Computed values

| crystal | space group | theory | result | experimental value |
|---|---|---|---|---|
| AgAlTeSe | I212121, No. 24 | r2SCAN | n_a 2.628; index of refraction for b-polarized light 2.652; index of refraction for c-polarized light 2.593 | - |
| AgAlSe2 | P-4m2 | r2SCAN | n_o 2.439; index of refraction for c-polarized light 2.549 | AgAlSe2 (chalcopyrite, I-42d): refractive index = 2.47 |
| r-BN | R3m, No. 160 | r2SCAN | n_o 2.121; index of refraction for c-polarized light 1.636 | BN (hexagonal, P63/mmc): refractive index = 2.2 (in the basal plane, nominally at 540-590 nm); BN (phase not stated): refractive index = 2.05 (along c, at 540-3540 GHz) |
| RbSnIO6 | P6322, No. 182 | r2SCAN | n_o 1.754; index of refraction for c-polarized light 1.531 | - |
| GaN | - | r2SCAN | n_o 2.317; index of refraction for c-polarized light 2.352 | refractive index = 2.3 (wurtzite, in the basal plane, 298 K, average between LO phonon and gap (n infinity)), refractive index = 2.4 (wurtzite, along c, 298 K, average between LO phonon and gap (n infinity)) |
| BaAg2GeTeS3 | P1, No. 1 | r2SCAN and r2SCAN+rVV10 | refractive index for light polarized at θ = 73° from z and φ = −156° from x 2.466; refractive index for light polarized at θ = 70° from z and φ = 107° from x 2.631; refractive index for light polarized at θ = 27° from z and φ = −29° from x 2.725 | - |
| C16H14K2N6O5 | C2, No. 5 | r2SCAN | index of refraction for b-polarized light 1.575; refractive index for light polarized at θ = 32° from z and φ = 0° from x 1.621; refractive index for light polarized at θ = 58° from z and φ = 180° from x 1.711 | - |
| AgCd2InS4 | I-42m, No. 121 | r2SCAN | n_o 2.451; index of refraction for c-polarized light 2.438 | - |
| ZrTiSnO6 | P42nm | r2SCAN | n_o 2.206; index of refraction for c-polarized light 2.344 | - |
| 27H-SiC | - | r2SCAN | n_o 2.558; index of refraction for c-polarized light 2.598 | SiC (moissanite, P63mc): refractive index = 2.616 (single crystal, at 755 nm, in the basal plane); SiC (α): refractive index = 2.691 (at 589 nm, along c, mean for alpha-type) |
| Pr4NS3Cl3 | P63mc, No. 186 | r2SCAN | n_o 2.263; index of refraction for c-polarized light 2.363 | - |
| Sr3CaSn4O12 | Pm, No. 6 | r2SCAN | index of refraction for b-polarized light 1.991; refractive index for light polarized at θ = 12° from z and φ = 180° from x 1.994; refractive index for light polarized at θ = 78° from z and φ = 0° from x 1.999 | - |
| BaAg2SiSe2S2 | C2, No. 5 | r2SCAN and r2SCAN+rVV10 | refractive index for light polarized at θ = 63° from z and φ = 0° from x 2.368; refractive index for light polarized at θ = 27° from z and φ = 180° from x 2.514; index of refraction for b-polarized light 2.570 | - |
| Zn2VN3 | Cmc21, No. 36 | r2SCAN | n_a 2.914; index of refraction for b-polarized light 2.779; index of refraction for c-polarized light 2.830 | - |
| SrCaTi2N4 | P4mm | r2SCAN | n_o 2.763; index of refraction for c-polarized light 2.610 | - |
| BiInSe3 | Cmc21, No. 36 | r2SCAN | n_a 3.434; index of refraction for b-polarized light 2.898; index of refraction for c-polarized light 3.271 | - |
| γ-GaSe | R3m | r2SCAN and r2SCAN+rVV10 | n_o 2.726; index of refraction for c-polarized light 2.393 | GaSe (P-6m2): refractive index = 2.993 (at 630 nm, in the basal plane, quoted from Abdullaev 1975); GaSe (phase not stated): refractive index = 2.767 (at 632.8 nm, along c) |
| Ba2(NO3)(OH)3 | P-62m, No. 189 | r2SCAN | n_o 1.673; index of refraction for c-polarized light 1.626 | - |
| LuTa7O19 | P-6c2 | r2SCAN | n_o 2.229; index of refraction for c-polarized light 2.288 | - |
| MgAl2Te3Se | P1, No. 1 | r2SCAN and r2SCAN+rVV10 | refractive index for light polarized at θ = 73° from z and φ = −82° from x 2.434; refractive index for light polarized at θ = 89° from z and φ = 9° from x 2.451; refractive index for light polarized at θ = 17° from z and φ = 102° from x 2.487 | - |
| Ag2CuPO4 | P1, No. 1 | r2SCAN | refractive index for light polarized at θ = 46° from z and φ = −145° from x 2.124; refractive index for light polarized at θ = 52° from z and φ = 74° from x 2.186; refractive index for light polarized at θ = 69° from z and φ = −33° from x 2.274 | - |
| Y4Zr3O12 | P1, No. 1 | r2SCAN | refractive index for light polarized at θ = 43° from z and φ = 68° from x 2.035; refractive index for light polarized at θ = 74° from z and φ = 176° from x 2.076; refractive index for light polarized at θ = 51° from z and φ = −81° from x 2.081 | - |
| SrCaZnAsP | Cmc21, No. 36 | r2SCAN | n_a 2.994; index of refraction for b-polarized light 2.917; index of refraction for c-polarized light 2.931 | - |
| CdZn2S3 | Cc, No. 9 | r2SCAN | refractive index for light polarized at θ = 26° from z and φ = 180° from x 2.332; index of refraction for b-polarized light 2.346; refractive index for light polarized at θ = 64° from z and φ = 0° from x 2.347 | - |
| Nd3TaO7 | C2221, No. 20 | r2SCAN | n_a 2.089; index of refraction for b-polarized light 2.099; index of refraction for c-polarized light 2.062 | - |
| Ca4MgAl2Si3O14 | P1 | r2SCAN | refractive index for light polarized at θ = 63° from z and φ = −97° from x 1.666; refractive index for light polarized at θ = 59° from z and φ = 11° from x 1.670; refractive index for light polarized at θ = 43° from z and φ = 141° from x 1.673 | - |
| Mg4Te3S | Pmn21 | r2SCAN | n_a 2.173; index of refraction for b-polarized light 2.178; index of refraction for c-polarized light 2.203 | - |
| MgAl2Te4 | I-4, No. 82 | r2SCAN and r2SCAN+rVV10 | n_o 2.507; index of refraction for c-polarized light 2.547 | - |
| IrSi3P2 | P1, No. 1 | r2SCAN | refractive index for light polarized at θ = 68° from z and φ = −160° from x 3.774; refractive index for light polarized at θ = 74° from z and φ = 103° from x 3.910; refractive index for light polarized at θ = 28° from z and φ = −20° from x 4.039 | - |
| (H3O)Al(H5O2)F5·2H2O | Pc, No. 7 | r2SCAN | index of refraction for b-polarized light 1.400; refractive index for light polarized at θ = 78° from z and φ = 0° from x 1.420; refractive index for light polarized at θ = 12° from z and φ = 180° from x 1.442 | - |
| Zn3Al2Te6 | R3, No. 146 | r2SCAN | n_o 2.703; index of refraction for c-polarized light 2.744 | - |
| CaAu2SnSe4 | I222, No. 23 | r2SCAN | n_a 2.904; index of refraction for b-polarized light 2.466; index of refraction for c-polarized light 2.669 | - |